## CsPbBr2Cl (space group P4/mmm), +2% biaxial strain in the (110) plane, other dimensions held
PET-MAD-S 1.6 (machine-learned potential) results
remark: without LO-TO splitting
maximum zone-center phonon frequency (no LO-TO splitting): 90 cm-1

## clausthalite (lead monoselenide)
MS2 results
remark: without LO-TO splitting
maximum zone-center phonon frequency (no LO-TO splitting): 46 cm-1
lab value: zone-centre TO phonon 44 cm⁻¹ (NaCl type, 77 K)

## In2AlP3 (space group P-3m1, No. 164)
PET-OMAD-S (machine-learned potential) results
remark: without LO-TO splitting
maximum zone-center phonon frequency (no LO-TO splitting): 256 cm-1

## K2PdC2 (space group P-3m1, No. 164), -2.25% biaxial strain in the (10-10) plane
DFT-PBEsol results
remark: without LO-TO splitting
maximum zone-center phonon frequency (no LO-TO splitting): 1891 cm-1
lab value: unstrained K2PdC2 (P-3m1): highest zone-centre phonon 1850 cm⁻¹ (powder, Raman)

## SnGeSi6 (space group R3m)
PET-OMat-S (machine-learned potential) results
remark: without LO-TO splitting
maximum zone-center phonon frequency (no LO-TO splitting): 469 cm-1

## GeBiSb3Te7 (space group P3m1)
rVV10 results
remark: without LO-TO splitting
maximum zone-center phonon frequency (no LO-TO splitting): 156 cm-1

## Cr2Ga (space group I4/mmm, No. 139), on the lattice of Cr2Al
DFT-r2SCAN results
remark: without LO-TO splitting
maximum zone-center phonon frequency (no LO-TO splitting): 383 cm-1

## tin(IV) oxide (SnO2) (space group P42/nmc, No. 137), on the lattice of ZrO2
PET-OMat-S (machine-learned potential) results
remark: without LO-TO splitting
maximum zone-center phonon frequency (no LO-TO splitting): 678 cm-1
lab value: unstrained SnO2 (rutile, P42/mnm): highest zone-centre phonon 776 cm⁻¹ (single crystal, B2g, Raman)

## L10 CoPt
DFT-PBEsol results
remark: without LO-TO splitting
maximum zone-center phonon frequency (no LO-TO splitting): 225 cm-1

## barium iron tantalate (Ba2FeTaO6) (space group P4/mmm, No. 123)
MACE-MPA-0 (machine-learned potential) results
remark: without LO-TO splitting
maximum zone-center phonon frequency (no LO-TO splitting): 652 cm-1

## RhCuAl3 (space group P-3m1)
SevenNet-l3i5 (machine-learned potential) results
remark: without LO-TO splitting
maximum zone-center phonon frequency (no LO-TO splitting): 367 cm-1

## SnPbSi6 (space group R3m), on the lattice of SnGeSi6
GFN1-xTB (tight binding) results
remark: without LO-TO splitting
maximum zone-center phonon frequency (no LO-TO splitting): 469 cm-1

## scandium orthotantalate (ScTaO4) (space group C2/c, No. 15), on the lattice of YTaO4
PET-OMat-S (machine-learned potential) results
remark: without LO-TO splitting
maximum zone-center phonon frequency (no LO-TO splitting): 736 cm-1

## rutile GeO2 (space group P42/mnm), at 16 GPa
DFT (LDA) results
remark: without LO-TO splitting
maximum zone-center phonon frequency (no LO-TO splitting): 917 cm-1
lab value: GeO2 (rutile-type, P42/mnm) at ambient pressure: highest zone-centre phonon 873 cm⁻¹ (300 K, micro-Raman spectroscopy)

## Li4AsH (space group I41/a, No. 88)
DFT-PBEsol results
remark: without LO-TO splitting
maximum zone-center phonon frequency (no LO-TO splitting): 937 cm-1

## GaB3N2P2 (space group Imm2, No. 44), -0.8% biaxial strain in the (010) plane
PBE+D3(BJ) results
remark: without LO-TO splitting
maximum zone-center phonon frequency (no LO-TO splitting): 1234 cm-1